First-principles data

At the r2SCAN+D4 level, the rock salt indium mononitride (001) surface (space group Fm-3m, cubic) (4.7 Å thick film) shows an electronic density of states near the Fermi level (within about 0.2 eV) of 0.118 states/eV per atom.
At the SevenNet-0 (machine-learned potential) level, trigonal magnesium cadmium zinc oxide MgCdZn4O6 (space group P3m1, trigonal) shows a c44 of 26.34 GPa and a frequency of the highest optical mode at Γ in the computed cell of 576.5 cm⁻¹.
According to r2SCAN meta-GGA, cubic thorium (space group Fm-3m, cubic) has an electronic density of states near the Fermi level (within about 0.4 eV) of 1.306 states/eV per atom, a c11 of 88.24 GPa and a c12 of 38.80 GPa. When it is measured, the C11 is 75.3 GPa (single crystal, 300 K, ultrasonic resonance and pulse-echo) and the C12 is 48.9 GPa (cubic, single crystal, 300 K).
According to r2SCAN meta-GGA, a two-dimensional (2D) nanosheet of 2H-tungsten(IV) sulfide (3L) has an IP of 5.40 eV. Experiment gives WS2 (R3m) an ionisation energy of 5.74 eV (film, 1 layer).